Co3TeO8 in R-3m | r2SCAN+rVV10 | atomic volume: 10.5 Å3/atom
Pb2Hf3N2 in R-3m | DFT (r2SCAN) | atomic volume: 18.5 Å3/atom
LiNH2 in P21212 | vdW-DF3-opt2 | atomic volume: 7.6 Å3/atom [experiment: LiNH2 (I-4): volume = 8.13 Å³/atom (diffraction)]
Al2Ga4MnTa in P-4m2 | DFT (r2SCAN) | atomic volume: 15.2 Å3/atom
CaGeI4 in Cmmm | DFT (r2SCAN) | atomic volume: 40.2 Å3/atom
AlOs3Sc2 in P63/mmc | DFT (r2SCAN) | atomic volume: 16.5 Å3/atom
SnInPt in F-43m | DFT (r2SCAN) | atomic volume: 22.1 Å3/atom
Cu4Te2SI in I-42m | DFT (r2SCAN) | atomic volume: 23.2 Å3/atom
Sn4Ag4MnLi3 in P-43m | DFT (r2SCAN) | atomic volume: 21.6 Å3/atom
OsAc5S4 in C2/m | DFT (r2SCAN) | atomic volume: 29.4 Å3/atom
Sn2HfO6 in Pmn21 | hybrid DFT (HSE06) | atomic volume: 12.2 Å3/atom
Zr3BaN4 in R-3m | DFT (r2SCAN) | atomic volume: 13.9 Å3/atom
TiMgAc2O6 in R-3 | DFT (r2SCAN) | atomic volume: 12.7 Å3/atom
MoCu3AsSe3 in Imm2 | DFT (r2SCAN) | atomic volume: 21.8 Å3/atom
Zr2Mo2C3 in C2/m | DFT (r2SCAN) | atomic volume: 13.2 Å3/atom
Ga5ZnNi6 in P-6m2 | DFT (r2SCAN) | atomic volume: 13.9 Å3/atom